CHGNet 0.3.0 (machine-learned potential) run on C40 TaSi2 finished: volume = 15 Å³ per atom [lab value: volume 14.47 Å³/atom (diffraction)]
PET-OMAD-S (machine-learned potential) run on Sc3O [No. 182] finished: volume = 17 Å³ per atom
r2SCAN run on FeRhCu2 [No. 123] finished: volume = 12 Å³ per atom
MS1 run on PtAg [No. 166], -0.5% biaxial strain in the (0001) plane finished: volume = 16 Å³ per atom